Calculated properties

## perovskite TbScO$_{3}$
PBE results
lattice constant a: 5.754 Å
lattice constant b: 7.993 Å
lattice constant c: 5.470 Å
expt.: a = 5.729, b = 7.917, c = 5.465 Å (diffraction, on the paper's own axes)

## Bi$_{3}$O$_{4}$Cl (C2/c), with r2SCAN cell and atomic positions
HSE06 results
theoretical least direct gap: 3.63 eV

## perovskite EuTiO$_{3}$ (Pm-3m)
RPBE results
isotropic shear modulus: 94.0 GPa
isotropic Young's modulus: 236 GPa
isotropic Poisson's ratio: 0.257
elastic constant C11: 295 GPa
elastic constant C12: 95.4 GPa
elastic constant C13: 95.4 GPa
expt.: Young's modulus 280 GPa (from the resonant ultrasound elastic moduli of Li et al.), C11 307.2 GPa (cubic perovskite, single crystal, 288 K, resonant ultrasound spectroscopy), C12 107.1 GPa (at 288 K, by resonant ultrasound spectroscopy, on a single crystal)

## orthorhombic PdSe$_{2}$
AM05 results
lattice constant a: 5.720 Å
lattice constant b: 5.861 Å
lattice constant c: 8.058 Å
expt.: a = 5.741, b = 5.866, c = 7.691 Å (powder, on the paper's own axes)

## paraelectric SbSI
revPBE+D3 results
elastic constant C33: 41.7 GPa
elastic constant C44: 33.6 GPa
elastic constant C66: 16.7 GPa

## MnWO4 (P2/c)
rev-vdW-DF2 results
elastic constant C33: 268 GPa
elastic constant C44: 68.4 GPa
elastic constant C66: 44.2 GPa

## CsCl-type HfRu
PBE0 results
volume: 16.9 Å³/atom
expt.: volume 16.90 Å³/atom (diffraction)

## tetragonal BiOI
revPBE results
remark: it relaxed far from the starting structure
highest phonon at Γ with LO-TO splitting: 455 cm⁻¹